Simulation summary

When Ti$_3$Al (trititanium aluminide) (I4/mmm) is calculated with DFT (PBE), the volume per atom is 17 A^3/atom. Experimentally, Ti3Al (P63/mmc) has a volume of 16.72 Å³/atom (300 K, diffraction).
When Co$_5$Pm (P6/mmm) is calculated with r2SCAN meta-GGA, the volume per atom is 14 A^3/atom.
We ran r²SCAN+rVV10 on BaFeNS (Cmcm) and found that its volume per atom is 19 A^3/atom.
When P$_3$N$_3$Br$_8$ (Cm) is calculated with r²SCAN+D4, the volume per atom is 29 A^3/atom.
When Rb$_4$Ge$_9$ (I4mm) is calculated with r2SCAN meta-GGA, the volume per atom is 34 A^3/atom.
When VOF (vanadium(III) oxyfluoride) (Pmn2$_1$) is calculated with r²SCANh, the volume per atom is 11 A^3/atom.
When ZnCo$_3$ (Pm$\bar{3}$m) is calculated with r2SCAN meta-GGA, the volume per atom is 11 A^3/atom.
We ran r2SCAN meta-GGA on HfONH (Pnma) and found that its volume per atom is 9 A^3/atom.
When NaTaF$_6$ (sodium hexafluorotantalate) (Fm$\bar{3}$m) is calculated with PBE0, the volume per atom is 19 A^3/atom.
We ran r²SCAN+U on Ti$_2$ZrKO$_6$ (P2$_1$) and found that its volume per atom is 11 A^3/atom.
We ran r2SCAN meta-GGA on GaMnFe$_2$ (P4/mmm) and found that its volume per atom is 13 A^3/atom.
When EuBrCl (Pnma) is calculated with r2SCAN meta-GGA, the volume per atom is 27 A^3/atom.